First-principles data

| crystal | symmetry | case | functional | Mn²⁺ photoluminescence (PL) energy [eV] |
|---|---|---|---|---|
| Li5Lu5Mg2O12 | I-4m2, #119 | ion: Mn2+ | a hybrid's calculation of manganese's light (HSE06 ΔSCF on r²SCAN+U's structure, scaled to measurement) | 1.82 |